DFT results

- rhombohedral strontium orthovanadate [R-3m], -3% biaxial strain parallel to (10-10): DFT-r2SCAN mean atomic volume 13.6 Å3/atom [observed: unstrained Sr3V2O8 (R-3m): volume 14.10 Å³/atom (diffraction)]
- hexagonal SrCd5 [P6/mmm]: optB86b-vdW mean atomic volume 25.1 Å3/atom
- hexagonal SrCuSi [P63/mmc]: DFT-HSE06 mean atomic volume 23.0 Å3/atom
- monoclinic Cs3RbAu2P2 [Pm]: DFT-PBEsol mean atomic volume 32.6 Å3/atom